Calculated properties

With rev-vdW-DF2, we obtain for CoNi2Al in R-3m an electronic density of states near the Fermi level (within about 0.2 eV) of 0.972 states/eV per atom, an average Fermi velocity of 2.893 10⁵ m/s, a degree of spin polarisation around E_F of -43.82 % and a maximum local spin moment of 1.638 μB.
With DFT-LDA, we obtain for anti-CdI2-type Ti2O an electronic density of states near the Fermi level (within about 0.2 eV) of 0.364 states/eV per atom and an average Fermi velocity of 3.608 10⁵ m/s.
With GGA-PBEsol, we obtain for Zr3N2 in R-3c an electronic density of states near the Fermi level (within about 0.2 eV) of 0.429 states/eV per atom.
Calculations on MoRu3RhAl3 in Amm2 with OFR2 yield an electronic density of states near the Fermi level (within about 0.2 eV) of 0.239 states/eV per atom.
Calculations on SrLa2AlC in P4/mmm with OFR2 yield an electronic density of states near the Fermi level (within about 0.2 eV) of 1.165 states/eV per atom.
With WC, we obtain for fluorite-type CoSi2 in Fm-3m (-1% biaxial strain in the (001) plane) an electronic density of states near the Fermi level (within about 0.2 eV) of 0.342 states/eV per atom and an average Fermi velocity of 7.471 10⁵ m/s.
With HSE06 hybrid DFT, we obtain for Al4N2PAs in P-42m an electronic density of states near the Fermi level (within about 0.2 eV) of 0.071 states/eV per atom.
With r2SCAN meta-GGA, we obtain for In3AlP2N2 in Cmm2 an electronic density of states near the Fermi level (within about 0.2 eV) of 0.069 states/eV per atom.
With SOGGA, we obtain for HgSn2ZnTe4 in C2/m an electronic density of states near the Fermi level (within about 0.2 eV) of 0.373 states/eV per atom.
With DFT-LDA, we obtain for InGaPSb in P3m1 (-3% biaxial strain in the (0001) plane, other dimensions held) an electronic density of states near the Fermi level (within about 0.2 eV) of 0.199 states/eV per atom and an average Fermi velocity of 3.822 10⁵ m/s.
With DFT-LDA, we obtain for Ca2Ir3Si in R-3m an electronic density of states near the Fermi level (within about 0.2 eV) of 0.615 states/eV per atom.
Calculations on Ni5SnSb in P4/mmm (on the lattice of Pt5SnSb) with r2SCAN+SOC yield an electronic density of states near the Fermi level (within about 0.2 eV) of 0.750 states/eV per atom.
With GGA-PBEsol, we obtain for SrCaNi2Zn in Imm2 an electronic density of states near the Fermi level (within about 0.2 eV) of 0.535 states/eV per atom, a G_VRH of 28.69 GPa, an aggregate Young's modulus Y (VRH) of 73.78 GPa, a ν_VRH of 0.286, a v_L (polycrystal) of 4.272 km/s and a transverse wave speed c_T in a polycrystalline solid of 2.340 km/s.
Calculations on ZrWTi2Si4 in Pm with r2SCAN meta-GGA yield an electronic density of states near the Fermi level (within about 0.2 eV) of 0.507 states/eV per atom.
With r2SCAN meta-GGA, we obtain for LaNb2Ru3 in P4/mmm (+0.8% biaxial strain in the (100) plane) an electronic density of states near the Fermi level (within about 0.2 eV) of 0.615 states/eV per atom, a strain energy per atom of 2.425 meV atom⁻¹ and an average of the two in-plane principal stresses (tension taken as positive) of 2.688 GPa.
Calculations on PtNi in R-3m (+1% biaxial strain in the (11-20) plane) with DFT-LDA yield an electronic density of states near the Fermi level (within about 0.2 eV) of 1.665 states/eV per atom, an average Fermi velocity of 3.087 10⁵ m/s, a degree of spin polarisation around E_F of -61.99 %, a maximum local spin moment of 0.747 μB, a strain energy per atom of 3.612 meV atom⁻¹ and an average of the two in-plane principal stresses (tension taken as positive) of 4.420 GPa. Experimentally, unstrained Ni0.5Pt0.5 (alloy, Fm-3m) has an ordered moment of 0.28 μB (for Ni, magnetic diffuse neutron scattering).
With MS1, we obtain for Sc3Pt2Mg in P4/mmm an electronic density of states near the Fermi level (within about 0.2 eV) of 0.551 states/eV per atom.
With HSE06 hybrid DFT, we obtain for Nb2Mo3 in R-3m (at 6 GPa) an electronic density of states near the Fermi level (within about 0.2 eV) of 0.432 states/eV per atom.
Calculations on MgTi2Cu3 in P4/mmm (on the lattice of MgTi2Pd3) with DFT-LDA yield an electronic density of states near the Fermi level (within about 0.2 eV) of 1.160 states/eV per atom and a maximum local spin moment of 0.000 μB.
With BLYP, we obtain for ordered In0.25Ga0.5Al0.25 in R-3m an electronic density of states near the Fermi level (within about 0.2 eV) of 0.426 states/eV per atom and an average Fermi velocity of 11.11 10⁵ m/s.
With r2SCAN+rVV10, we obtain for Cr2Co in Fd-3m (-1.5% biaxial strain in the (111) plane) (remark: doubtful: the average over energy may be far from the value at the Fermi level itself, and can even change the other way) an electronic density of states near the Fermi level (within about 0.2 eV) of 0.906 states/eV per atom.
Calculations on RuPt2Al4 in R-3m (+2% uniaxial strain along [0001], other dimensions held) with r2SCAN+SOC yield an electronic density of states near the Fermi level (within about 0.2 eV) of 0.255 states/eV per atom.
Calculations on MgTaRu2 in Fm-3m with GGA-PBEsol yield an electronic density of states near the Fermi level (within about 0.2 eV) of 0.743 states/eV per atom, an average Fermi velocity of 4.130 10⁵ m/s, an orientationally averaged unscreened plasma frequency of 5.005 eV and an orientation-averaged ρλ product of 9.102 10⁻¹⁶ Ω m².
With PBEsol+U, we obtain for Sc2Ni2GeSi in P-6m2 (remark: doubtful) an electronic density of states near the Fermi level (within about 0.2 eV) of 0.469 states/eV per atom.